The (100) surface of TaNiAl2 (I-4m2) (7.5 Å film) was studied in LDA, where its surface energy σ equals 2.10 J m-2.

A neutral C vacancy (site 4 of 5) in SnSi4C5 (P3m1) (30-atom cell) was studied in GGA-PBE, where its average outward displacement of the defect's nearest neighbors equals -0.018 Å and its largest displacement of a host atom equals 0.184 Å.

H4MnO2Cl2 (C2/m) was studied in r²SCAN (remark: not the ground state), where its highest spin magnetic moment among all atomic sites equals 4.554 Bohr magnetons.

The (10-10) surface of Al2Cu (P-3m1) (9.8 Å film) was studied in r²SCAN (remark: doubtful: it includes the strain energy of another functional's geometry), where its surface energy σ equals 1.20 J m-2.

The neutral phosphorus self-interstitial (P_{i}) in Al2InP3 (P3m1, No. 156) (supercell size: 24 atoms) was studied in GGA-PBE, where its largest displacement of a host atom equals 0.935 Å.

Within GGA-PBEsol, the (11-20) surface of AlB2N3 (P3m1) (8.2 Å film) is found to have a surface energy σ of 1.32 J m-2.

A (001)-oriented film of TiSe (around 9 angstroms thick, outermost selenium swapped out for sulfur) was studied in LDA (remark: doubtful), where its work function equals 4.20 eV.

The (001) surface of cubic RbBH4 (F-43m) (17.4 Å film) was studied in GGA-PBEsol, where its surface energy σ equals 0.12 J m-2.

Within LDA, Fe2MoB4 (Immm, No. 71) is found to have a net magnetic moment μ of 0.19 μB per atom.

Within GGA-PBE, the (010) surface of In2GaAl2P5 (Cm) (8.0 Å film) is found to have an avg. NN distance r_NN of 2.396 Å, a geometric slab thickness excluding atomic radii of 6.668 Å and a shortest nearest-neighbor distance of 2.339 Å.

Within LDA, a (110)-oriented zincblende HfC surface (F-43m, No. 216) (slab thickness = 14.3 Å) is found to have an electron affinity (EA) of 3.32 eV.

rocksalt LaS was studied in r²SCAN+D3(BJ), where its volume per atom equals 25.1 Å3/atom. In experiments on LaS (Fm-3m), the volume is 25.08 Å³/atom (diffraction).